Calculated properties

LuMnAl (Imma)
functional: DFT (PBEsol)
volume per atom: 17.1 Å^3/atom

L12 VPd₃, parallel spin configuration
functional: N12
volume per atom: 14.3 Å^3/atom
experimental value: VPd3 (I4/mmm): volume 14.34 Å³/atom (diffraction)

Cr₂MoVN₄ (P3m1, No. 156), P3m1 ordering, 4% unlike pairs
functional: DFT (r2SCAN)
volume per atom: 8.7 Å^3/atom

1T-titanium disulfide, ε_[0001] = +2%, uniaxial
functional: r2SCAN+D3(BJ)
volume per atom: 19.3 Å^3/atom
experimental value: unstrained TiS2 (P-3m1): volume 19.14 Å³/atom (diffraction)

BePbPSb (Cc, No. 9)
functional: HISS
volume per atom: 24.2 Å^3/atom

mercurous iodide (HgI) (I4/mmm, No. 139), (001) biaxial strain, ε = -3%
functional: vdW-DF-cx
remark: doubtful: it relaxed to a cell whose proportions differ from the given one's by over 8%
volume per atom: 31.8 Å^3/atom
experimental value: unstrained HgI (I4/mmm): volume 35.39 Å³/atom (diffraction)

VNiSi₃ (Cmmm, No. 65)
functional: PET-OMat-S (machine-learned potential)
remark: doubtful: it relaxed to a cell whose proportions differ from the given one's by over 8%
volume per atom: 13.9 Å^3/atom

UIrGa5 (P4/mmm), +1% uniaxial strain along [100]
functional: hybrid DFT (HSE06)
volume per atom: 17.9 Å^3/atom
experimental value: unstrained UIrGa5 (P4/mmm): volume 17.96 Å³/atom (diffraction)

Au (Fm-3m), +0.75% biaxial strain in the (111) plane
functional: PET-OMAD-S (machine-learned potential)
volume per atom: 17.0 Å^3/atom
experimental value: unstrained Au (Fm-3m): volume 16.96 Å³/atom (diffraction)

CdZn₅S₅Se (P3m1, No. 156)
functional: hybrid DFT (HSE06)
volume per atom: 21.4 Å^3/atom

Ag₇Cu (I4/mmm, No. 139)
functional: DFT (PBEsol)
volume per atom: 16.0 Å^3/atom

Cu2CoSnS4 (I-42m)
functional: DFT (PBEsol)
remark: not the ground state
volume per atom: 18.7 Å^3/atom
experimental value: volume 19.63 Å³/atom (diffraction)

HfNb₂WC₃ (R3m, No. 160)
functional: vdW-DF
volume per atom: 12.9 Å^3/atom

Pd₆PTe₂ (I4mm, No. 107)
functional: DFT (r2SCAN)
volume per atom: 18.3 Å^3/atom

Li₈Ag (I4/mmm, No. 139)
functional: DFT (PBEsol)
volume per atom: 18.1 Å^3/atom

LaAg₂Cd₂ (I4/mmm, No. 139)
functional: SG4
volume per atom: 23.3 Å^3/atom